DFT results

Q: What does mBEEF give for Ba8Ge2AsP [#139]?
A: The mean atomic volume is 41.1 A^3/atom.

Experiment gives HgO (Imm2) a volume of 16.13 Å³/atom (diffraction).
Task: estimate the DFT (r2SCAN) result for rocksalt mercury monoxide.
Answer: mean atomic volume 14.3 A^3/atom

Q: What does AM05 give for AgSnGaF6 [#149] (at 5 GPa)?
A: The mean atomic volume is 14.1 A^3/atom.

Q: What does DFT (r2SCAN) give for Z phase (TaCrN)?
A: The mean atomic volume is 11.0 A^3/atom.